First-principles data

Task: estimate the DFT-PBEsol result for Pb2SbNbO6 in Amm2, orthorhombic ((001) biaxial strain, ε = +1.6%).
Answer: volume per atom 15.9 A^3/atom

Task: estimate the SevenNet-0 (machine-learned potential) result for Rh2O3(II)-type gallium sesquioxide ((001) biaxial strain, ε = -2.4%).
Answer: volume per atom 9.5 A^3/atom
When unstrained Ga2O3 (C2/m) is measured, the volume is 10.44 Å³/atom (273 K, diffraction).

Q: What does RPBE give for SiGe9 in Imm2, orthorhombic?
A: The volume per atom is 24.2 A^3/atom.

Q: What does EAM (force field) give for Cu4Al3 in C2/m, monoclinic ((001) biaxial strain, ε = -1%)?
A: The volume per atom is 12.7 A^3/atom.

Task: estimate the PET-OMat-S (machine-learned potential) result for LiNbO3-type manganese metastannate ((0001) biaxial strain, ε = -3%).
Answer: volume per atom 11.9 A^3/atom
Experimentally, unstrained MnSnO3 (R-3) has a volume of 12.02 Å³/atom (diffraction).

Q: What does DFT-PBE give for paraelectric lithium metaniobate in R-3c, rhombohedral?
A: The volume per atom is 10.9 A^3/atom.
As measured, it has a volume of 10.29 Å³/atom (diffraction).

Q: What does DFT-PBEsol give for LiNbO3-type ZnSnO3 in R3c?
A: The volume per atom is 11.3 A^3/atom.

Task: estimate the PBE+D3(BJ) result for Sn2PtS5Se in P3m1, trigonal (uniaxially strained by +0.5% along [0001]).
Answer: volume per atom 21.2 A^3/atom

Q: What does SCAN give for GeSi7 in P-43m, cubic?
A: The volume per atom is 20.4 A^3/atom.

Task: estimate the PBE+D3(BJ) result for 3R-moly disulfide in R3m, rhombohedral.
Answer: volume per atom 17.2 A^3/atom
When MoS2 (R3m) is measured, the volume is 17.61 Å³/atom (diffraction).

Task: estimate the DFT-PBEsol result for C15 TaV2 in Fd-3m, cubic.
Answer: volume per atom 14.7 A^3/atom
In experiments on TaV2 (Fd-3m), the volume is 15.29 Å³/atom (diffraction).

Q: What does EAM (force field) give for WMoAl10 in P312, trigonal?
A: The volume per atom is 17.0 A^3/atom.

Task: estimate the PET-MAD-S 1.6 (machine-learned potential) result for K2PbBr6 in P4/mnc.
Answer: volume per atom 34.1 A^3/atom

Task: estimate the GFN1-xTB (tight binding) result for In5AlP6 in P-4m2 (at 6 GPa).
Answer: volume per atom 23.8 A^3/atom

Q: What does PBEsol+D4 give for KNa2AgO2 in I4mm, tetragonal?
A: The volume per atom is 17.9 A^3/atom.

Task: estimate the DFT-PBE result for TaGeSi in I4mm, tetragonal.
Answer: volume per atom 15.6 A^3/atom

Task: estimate the rigid-ion Morse (force field) result for SnSiO4 in P2, monoclinic ((100) biaxial strain, ε = +1.2%).
Answer: volume per atom 15.0 A^3/atom

Q: What does PET-OMAD-S+D3(BJ) (machine-learned potential) give for LiCuO2 in C2/m, monoclinic?
A: The volume per atom is 8.8 A^3/atom.

Q: What does DFT-PBE give for tetragonal hafnium(IV) oxide?
A: The volume per atom is 11.1 A^3/atom.
Experiment gives HfO2 (P21/c) a volume of 11.53 Å³/atom (diffraction).

Task: estimate the SevenNet-l3i5 (machine-learned potential) result for ε-iron monosilicide ((111) biaxial strain, ε = -1%).
Answer: volume per atom 10.9 A^3/atom

Task: estimate the DFT-PBEsol result for Fe3Co3Mg2C2 in P4mm, tetragonal.
Answer: volume per atom 10.6 A^3/atom

Q: What does DFT-PBEsol give for Ti2SiGeO8 in Imm2, orthorhombic ((001) biaxial strain, ε = -2%)?
A: The volume per atom is 9.2 A^3/atom.

Q: What does PET-OMat-S (machine-learned potential) give for VW4Ge3Si7 in Cm, monoclinic ((100) biaxial strain, ε = -2.4%)?
A: The volume per atom is 13.5 A^3/atom.

Q: What does DFT-PBE give for BaTaO3 in Pm-3m (+1.5% biaxial strain in the (111) plane)?
A: The volume per atom is 14.2 A^3/atom.